Calculated properties

RuScSi (P-62m) by DFT-r2SCAN => theoretical energy band gap 0.00 eV [measured: RuScSi (Pnma): band gap 0 eV (a metal, no gap)]
Cr5HfNb6Se18 (P-31m) by DFT-r2SCAN => heat of formation -1.00 eV per atom
Ni4AlGeO8 (R3m), start: HSE06 by spin-polarised G0W0 from HSE06 (with r2SCAN+U's spin-orbit coupling added) => QP band gap Eg (G0W0/HSE06, with SOC) 2.49 eV, energy separation between spin-up and spin-down conduction band minima from one-shot GW on HSE06 with spin-orbit interaction 1.46 eV, separation between the CBM and the lowest empty d state in spin-orbit-corrected one-shot GW starting from HSE06 0.00 eV
Mg₄La₃Sb₅O₂₁ (P1), (111) face by DFT-r2SCAN => specific surface energy 1.43 J m-2
Sc₅C₂ (C2/m) by DFT-r2SCAN (remark: the magnetic order is undecided) => net spin moment 0.02 μB/atom
CrGaCuO₄ (C2/c) by r2SCAN+U => D_calc 5.79 g/cm^3, energy relative to competing phases 30 meV atom⁻¹
Ba3CdZnSc2As2O5 (I-4m2) by DFT-HSE06 => theoretical minimum direct band gap 1.56 eV
Ta₂Mn₂Ba₄O₁₁F (P4₂/mmc) by DFT-r2SCAN => maximum local magnetic moment 4.06 Bohr magnetons, saturation magnetic polarisation Js 0.00 T, FM stabilisation energy against the most favourable competing order -13 meV per magnetic atom
Nb4Co2N (Fd-3m) by DFT-r2SCAN => D_calc 8.57 g/cm^3, energy relative to competing phases -6 meV atom⁻¹, atomisation energy per atom 6.24 eV per atom, DOS at the Fermi level 0.57 per eV per atom
WVSi₂ (Immm) by DFT-r2SCAN => heat of formation -0.16 eV per atom
GeAsSe (P-3m1) by r2SCAN+D4 => net spin moment 0.00 μB/atom
PtCuSe₂ (P2/m) by r2SCAN+rVV10 => heat of formation -0.30 eV per atom
Zn4Ge5As6Te (F-43m) by DFT-r2SCAN => mean atomic volume 23.3 Å³ per atom
CsRbKAuPb3Sn (Pc) by G0W0 with spin-orbit coupling => theoretical energy band gap 1.04 eV
PbCd5O2(OH)6F4 (P1) by derived from G0W0 from HSE06 => one-shot GW bandgap correction ΔEg on top of HSE06 1.06 eV
Cr3O4 (I41/amd) by r2SCANh (remark: the magnetic order is undecided) => net spin moment 0.00 μB/atom